Within GGA-PBE, a neutral sulfur vacancy (V(S)) (next to 1 Cu and 2 In) in orthorhombic CuIn₅S₄Se₄ [Cmm2] (cell size N_atoms = 28) is found to have a mean outward displacement of first-shell atoms from the defect site of -0.007 Å and a displacement d_max of the most displaced host atom of 0.644 Å. Within HSE, rock-salt ScN [Fm3̄m] is found to have a calculated maximum gap around the Fermi energy of 0.915 eV and a calculated gap between the highest occupied and lowest unoccupied levels of 0.915 eV. In experiments on it, the band gap is 1.2 eV (rock salt, ARPES). Within PET-OMAD-S (machine-learned potential), TaNbN2 [Imm2] is found to have a lowest optical phonon frequency at Γ (imaginary shown as negative) of 215.6 cm^-1. Within GGA-PBEsol, the (10-10) surface of wurtzite InSb [P63mc] (8.0 Å film) is found to have an E_vac − E_VBM of 4.60 eV. In the lab, InSb (F-43m) shows an ionisation energy of 4.77 eV. Within PBE0@PBE, the (101̄0) face of hexagonal ordered ZnS₀.₅Se₀.₅ [P6₃mc] (thickness t = 10.1 Å) is found to have an electron affinity χ of 3.17 eV. Within GGA-PBEsol, rhombohedral IrNiSi₄ [R3̄m] is found to have an atomic volume of 14.2 Å^3/atom. Within GGA-PBEsol, a neutral arsenic-on-palladium antisite defect (As(Pd)) in tetragonal CaPd₂As₂ [I4/mmm] (cell size N_atoms = 25) is found to have a density of states N(E) averaged over approximately E_F ± 0.4 eV of 0.365 states/eV per atom. The (010) face of alpha-SnS (thickness t = 8.0 Å) was studied in LAK, where its E_vac − E_VBM equals 5.22 eV. Experiment gives SnS (Pnma) an ionisation energy of 4.71 eV (single crystal, 300 K, XPS). Germanium replacing aluminum (Ge(Al)) in rhombohedral InAlPAs [R3m] (sublattice concentration 1/7) was studied in r²SCAN, where its unit-cell parameter a equals 4.117 Å, its lattice parameter c equals 19.98 Å, its ⟨d_NN⟩ (dopant site, 4-fold coordination) equals 2.531 Å and its volume change per atom equals 0.867 %. monoclinic Na₄ZrCO₆ [C2] was studied in GGA-PBE, where its separation of the closest pair of atoms equals 1.290 Å. The (100) face of orthorhombic TaWN₂ [Imm2] (thickness t = 4.4 Å) was studied in GGA-PBE, where its avg. NN distance r_NN equals 2.107 Å, its slab thickness between the outermost nuclei equals 2.784 Å and its separation of the closest pair of atoms equals 2.078 Å. Within r²SCAN, tetragonal ordered Ta₀.₅Nb₀.₅Te₄ [P422] is found to have an atomic volume of 30.3 Å^3/atom. Within GGA-PBE, the (010) face of orthorhombic ZrTiNbN₃ [Imm2] (thickness t = 8.9 Å) is found to have a vacuum work function of 2.65 eV. trigonal InGaSeTe [P3m1] was studied in MACE-MPA-0+D3(BJ) (machine-learned potential), where its elastic stiffness coefficient c44 equals 9.00 GPa. tetragonal KInTe₂ [I4/mcm] was studied in RPBE+D3 (remark: doubtful: it includes the strain energy of another functional's geometry), where its ΔE_f equals -0.81 eV per atom. Bismuth replacing lead (Bi(Pb)) in trigonal Ag₅Pb₂O₆ [P3̄1m] (sublattice concentration 1/4) was studied in r²SCAN, where its density of states N(E) averaged over approximately E_F ± 0.4 eV equals 0.063 states/eV per atom. A sheet of trigonal WSSe [P3̄m1] (thickness of 5 layers) was studied in PBE0@PBE, where its calculated direct band gap equals 2.873 eV. Experimentally, WSSe (alloy, P63/mmc) has an optical gap of 1.77 eV (1 layer, micro-photoluminescence peak). Within HSE06@PBE, the (100) face of tetragonal K₂PtH₄ [I4/mmm] (thickness t = 14.2 Å) is found to have an E_vac − E_VBM of 5.88 eV. Within PBE+D3, a neutral Ga-on-Al antisite (site 3 of 3) in Ga5Al3As8 [P3m1] (48-atom cell, from the pure elements) (remark: doubtful: it includes the strain energy of another functional's geometry) is found to have a formation enthalpy of 0.28 eV. Within GGA-PBE, rock-salt LaAs [Fm-3m] is found to have a density of states N(E) averaged over approximately E_F ± 0.4 eV of 0.150 states/eV per atom. SnSi3 [Fmm2] was studied in GFN1-xTB (tight binding), where its polycrystalline shear modulus in the Voigt-Reuss-Hill approximation equals 25.51 GPa, its VRH Young's modulus equals 68.84 GPa and its enthalpy of mixing ΔH_mix with respect to pure I4/mmm silicon and I4/mmm tin equals 54.16 meV/atom. A neutral W vacancy in W [Im-3m] (32-atom cell) was studied in GGA-PBE, where its mean outward displacement of first-shell atoms from the defect site equals -0.026 Å and its displacement d_max of the most displaced host atom equals 0.026 Å. A sheet of monoclinic SbVSe₄ [P2/m] (layer count 1) was studied in PBE+D3(BJ) (remark: doubtful), where its electron spin polarization in an energy window around E_F equals 38.07 % and its maximum atom-resolved spin moment equals 1.218 μB. monoclinic ordered Hf₀.₅Zr₀.₅O₂ [P2₁] was studied in GGA-PBE, where its average nearest-neighbor distance around Hf (CN = 7) equals 2.163 Å.